Calculated properties

We ran r2SCAN+rVV10 on monoclinic CsAlTe2 (space group C2/c) and found that its heat of formation is -1.00 eV atom⁻¹. We ran rVV10 on triclinic MoW3S4Se4 (space group P1) and found that its heat of formation is -0.71 eV atom⁻¹. When orthorhombic LaAuZn2Ga (space group Imm2) is calculated with r2SCAN, the heat of formation is -0.57 eV atom⁻¹. We ran r2SCAN on MgZnY4Sc2N2 (space group I4/mmm) and found that its heat of formation is -0.93 eV atom⁻¹. When tetragonal ScTa3Nb4 (space group P4/mmm) is calculated with LDA (remark: doubtful: it includes the strain energy of another functional's geometry), the heat of formation is 0.08 eV atom⁻¹. We ran LDA on rhombohedral Ca2Zn3O5 (space group R3m) and found that its heat of formation is -2.11 eV atom⁻¹. We ran r2SCAN on TiIr7 (space group Fm-3m) and found that its heat of formation is -0.41 eV atom⁻¹. When orthorhombic KCO2H (space group Cmcm) is calculated with PBEsol, the heat of formation is -1.33 eV atom⁻¹. As measured, it has a formation enthalpy of -679.7 kJ/mol (298.15 K, critically evaluated thermochemical data). When tetragonal LaGa6Zn (space group P4/mmm) is calculated with r2SCAN, the heat of formation is -0.37 eV atom⁻¹. When CdHgZn2Te2Se2 (space group P2) is calculated with PBEsol, the heat of formation is -0.40 eV atom⁻¹. We ran PBEsol on monoclinic CsNaZnS2 (space group C2/c) and found that its heat of formation is -1.06 eV atom⁻¹. We ran r2SCAN on tetragonal Na2GeMoN4 (space group I-4) and found that its heat of formation is -0.45 eV atom⁻¹. We ran r2SCAN on rhombohedral Ti2YS (space group R3m) and found that its heat of formation is -0.66 eV atom⁻¹. We ran LDA on triclinic Ba2Sr2Ti2Se7S (space group P1) (remark: doubtful: it includes the strain energy of another functional's geometry) and found that its heat of formation is -1.79 eV atom⁻¹. We ran r2SCAN+D3(BJ) on triclinic HfZr3O8 (space group P1) (remark: doubtful: it includes the strain energy of another functional's geometry) and found that its heat of formation is -3.79 eV atom⁻¹. We ran SevenNet-l3i5 (machine-learned potential) on Lu4NbV3Si4 (space group I-42m) and found that its heat of formation is -0.61 eV atom⁻¹. When monoclinic RbNa2Sc3S6 (space group Cm) is calculated with PET-OMAD-S (machine-learned potential), the heat of formation is -1.74 eV atom⁻¹. We ran LDA on trigonal WMoSSe3 (space group P3m1) (remark: doubtful: it includes the strain energy of another functional's geometry) and found that its heat of formation is -0.72 eV atom⁻¹. When HgAsP (space group P3m1) is calculated with PET-OMAD-S (machine-learned potential), the heat of formation is 0.07 eV atom⁻¹. When rhombohedral Pb3MgGeTe5 (space group R3m) is calculated with PBEsol, the heat of formation is -0.39 eV atom⁻¹. When YGaI4 (space group C2/m) is calculated with r2SCAN+rVV10, the heat of formation is -1.43 eV atom⁻¹. When γ-YDS is calculated with LDA (remark: doubtful: it includes the strain energy of another functional's geometry), the heat of formation is -3.62 eV atom⁻¹. When rhombohedral BSe (boron monoselenide) (space group R-3m) is calculated with optPBE-vdW, the heat of formation is -0.16 eV atom⁻¹. When Zr2TiGeO8 (space group Imm2) is calculated with LDA (remark: doubtful: it includes the strain energy of another functional's geometry), the heat of formation is -3.19 eV atom⁻¹. When chalcopyrite-type zinc silicon diphosphide is calculated with vdW-DF, the heat of formation is -0.30 eV atom⁻¹. In the lab, it shows a formation enthalpy of -123.9 kJ/mol. We ran r2SCAN on LaCaSi4 (space group I-4m2) and found that its heat of formation is -0.57 eV atom⁻¹. We ran N12 on ZrPtNi4 (space group F-43m) and found that its heat of formation is -0.51 eV atom⁻¹. When rhombohedral Mg2NBr (space group R3m) is calculated with PET-OMat-S (machine-learned potential), the heat of formation is -0.98 eV atom⁻¹. We ran PBEsol on In5Ga3As8 (space group R3m) and found that its heat of formation is -0.21 eV atom⁻¹. When monoclinic Ba2HgBiSb (space group P21/m) is calculated with PBEsol, the heat of formation is -0.80 eV atom⁻¹. We ran r2SCAN+D3(BJ)-ATM on monoclinic Mg4InGaBi2N8 (space group Pm) (remark: doubtful: it includes the strain energy of another functional's geometry) and found that its heat of formation is -0.29 eV atom⁻¹. We ran r2SCAN+D3(BJ) on monoclinic Rb2SrCd2S4 (space group C2/m) and found that its heat of formation is -1.45 eV atom⁻¹.